Zr3Pd2PtIn3 (#189), in the Ti3Pd2PtIn3 lattice by HISS → calculated E_gap 0.00 eV
ScCr2AlO6 (#146) by M06 → total magnetic moment per atom 0.60 μ_B/atom
Pt7In (#225) by MACE-MPA-0 (machine-learned potential) → formation energy -0.20 eV per atom
In2CuSn (#225), P = 4 GPa by DFT (PBEsol) → calculated E_gap 0.00 eV
W2MoS2Se2Te2 (#156) by r2SCAN+D3(BJ) → formation energy -0.56 eV per atom
TiNbNiSi3 (#38) by SCAN → near-Fermi-level density of states (DOS, window half-width ≈ 0.2 eV) 0.564 states/eV per atom
C7H4NiO2S7 (#15), P = 1 GPa by vdW-DF-cx → atomic volume 13.5 Å³ per atom; vs experiment: C7H4NiO2S7 (C2/c) at ambient pressure: volume = 15.38 Å³/atom (diffraction)
Cu6Pd2BiSb (#187) by DFT (PBEsol) → 589 nm reflectivity 62.72 %, n at 589 nm 2.502, extinction coefficient κ (λ = 589 nm) 3.818, n at 193 nm 1.227, extinction coefficient κ (λ = 193 nm) 1.825
LaAu4Ge3 (#123) by r2SCAN+D3(BJ)-ATM+SOC → near-Fermi-level density of states (DOS, window half-width ≈ 0.2 eV) 0.375 states/eV per atom
NbFe3Te4 (#215) by PET-OMat-S (machine-learned potential) → incompressibility 24 GPa
MgGeN2 (#166), under uniaxial strain of -0.5% in the [1-100] direction by WC → atomic volume 9.7 Å³ per atom
C2H8MnN2O4Te2 (#14), P = 8 GPa by DFT-LDA → maximum spin magnetic moment on a single atom 4.261 μB